Computed values

B2 neptunium monoselenide by PBEsol+D3(BJ) → density of states within about 0.2 eV of the Fermi level 2.518 states/eV per atom, mean Fermi velocity 1.475 10⁵ m/s, spin polarisation near the Fermi level 85.31 %, shear modulus (Hill average) 59.60 GPa, Young's modulus (Hill average) 151.1 GPa, elastic constant C11 173.0 GPa
Co2NiGa [P4/mmm], on the lattice of Pt2NiGa by DFT-PBEsol → density of states within about 0.2 eV of the Fermi level 1.675 states/eV per atom, mean Fermi velocity 1.365 10⁵ m/s, spin polarisation near the Fermi level -84.26 %, elastic constant C11 85.99 GPa, elastic constant C12 34.65 GPa, elastic constant C13 64.45 GPa
MnPd5P [P4/mmm], on the lattice of MnNi5P by DFT-r2SCAN → density of states within about 0.2 eV of the Fermi level 0.206 states/eV per atom, spin polarisation near the Fermi level 58.37 %, largest spin moment on one atom 3.801 μB
HfTa2VC3 [R3m, No. 160], under biaxial strain of +2% in the (0001) plane by DFT-PBEsol → density of states within about 0.2 eV of the Fermi level 0.721 states/eV per atom, energy relative to the unstrained cell 10.55 meV/atom, mean in-plane stress, positive in tension 7.135 GPa
ordered LaCd3Si0.5Ge0.5 [Amm2, No. 38] by HISS → density of states within about 0.2 eV of the Fermi level 0.209 states/eV per atom
Cu2Al3 [P-3m1, No. 164] by PBEsol+D3 → density of states within about 0.2 eV of the Fermi level 0.257 states/eV per atom
MgZr3N4 [I4/mmm, No. 139] by N12 → density of states within about 0.2 eV of the Fermi level 0.220 states/eV per atom
Hg2Sn2STe3 [Pmmm] by DFT-HSE06 → density of states within about 0.2 eV of the Fermi level 0.249 states/eV per atom
Cs2Lu2Bi2S [I4/mmm, No. 139], under uniaxial strain of +0.8% in the [100] direction by DFT-HSE06 → density of states within about 0.2 eV of the Fermi level 0.198 states/eV per atom
CrMnPt6 [P4/mmm, No. 123] by DFT-r2SCAN → density of states within about 0.2 eV of the Fermi level 1.041 states/eV per atom, spin polarisation near the Fermi level 45.84 %, largest spin moment on one atom 4.150 μB
Zr2WS2Se4 [P3m1, No. 156] by DFT-r2SCAN → density of states within about 0.2 eV of the Fermi level 0.230 states/eV per atom
Mn3Ga [P63/mmc, No. 194] by rMGGAC (remark: not the ground state; doubtful: the cells may be in different spin or electronic states, so their differences needn't come from the stated change) → density of states within about 0.2 eV of the Fermi level 0.871 states/eV per atom, spin polarisation near the Fermi level 24.21 %, largest spin moment on one atom 2.882 μB [observed: Mn3Ga (I4/mmm): ordered moment 2 μB (powder, for Mn, neutron diffraction)]